Benchmark for K3AuGe4 (Pmmn)

### Volume
| source | value | notes |
|---|---|---|
| DFT-r2SCAN | 30.32 Å³/atom | calculated |
| DFT (LDA) | 28 Å³/atom | calculated |
| DFT-PBEsol | 29.65 Å³/atom | calculated |
| DFT-PBE | 31.57 Å³/atom | calculated |
| PET-MAD-S 1.6 (machine-learned potential) | 30.38 Å³/atom | calculated |
| r2SCAN+rVV10 | 29.57 Å³/atom | calculated |
| PET-OMAD-S (machine-learned potential) | 29.62 Å³/atom | calculated |
| PET-OMat-S+D3(BJ) (machine-learned potential) | 29.23 Å³/atom | calculated |
| experiment | 30.13 Å³/atom | diffraction |